At the DFT-HSE06 level, CdCsLuTe3 in Cmcm shows a calculated band gap of 2.27 eV.

As measured, Al5Lu3O12 (Ia-3d) has an optical gap of 7.28 eV (8 K, host exciton peak) and an optical gap of 7.5 eV (garnet, Ce3+-activated phosphor host). At the DFT-HSE06 level, Al5Lu3O12 in Ia-3d shows a calculated minimum direct energy gap of 6.66 eV and a calculated E_gap with SO coupling of 6.62 eV.

At the GW (G0W0@r2SCAN) level, ordered Mg0.5Zn0.5Se in P-4m2 (start: r²SCAN) shows a calculated band gap of 3.58 eV.

At the r2SCAN+rVV10 level, CoGa15Si8Te8 in C2 shows a ρ of 4.86 g/cc, a formation energy with respect to competing phases of 112 meV per atom and a cohesive energy of 3.54 eV/atom.

According to DFT-HSE06, AgInSSe in I212121 has a calculated minimum direct energy gap of 1.22 eV.

At the DFT-r2SCAN level, Pd5Se2 in C2/c shows a bulk modulus B_0 of 128 GPa.

At the DFT (LDA) level, B3Pd16 in C2/c shows a bulk modulus B_0 of 214 GPa.

According to G0W0@r2SCAN, GaO3Si in P43212 has a calculated E_g (G0W0) of 5.95 eV.

According to DFT-PBEsol, the (301) surface of Hf2TiSi2 in P4/mbm has a specific surface energy of 2.41 J/m^2.

According to r2SCAN+D4, P2Pr3 in R-3m has a cell volume per atom of 29.9 A^3/atom.

At the DFT-r2SCAN level, the (31-1) surface of Ca2Nb3O8 in C2/m shows a specific surface energy of 0.84 J/m^2.

At the rev-vdW-DF2 level, Ga2Se5 in C2/m shows a cell volume per atom of 24.9 A^3/atom.

According to DFT-r2SCAN, Ca2FP in Pmmn has a magnetic moment per atom of 0.00 μ_B/atom.

At the DFT-r2SCAN level, AuLa2Zn3 in Fmmm shows a magnetic moment per atom of 0.00 μ_B/atom.

According to DFT-r2SCAN, MoNb8W2 in C2/m has a magnetic moment per atom of 0.00 μ_B/atom.

At the DFT-r2SCAN level, the (111) surface of HfMoAl6 in P4/mmm shows a specific surface energy of 1.67 J/m^2.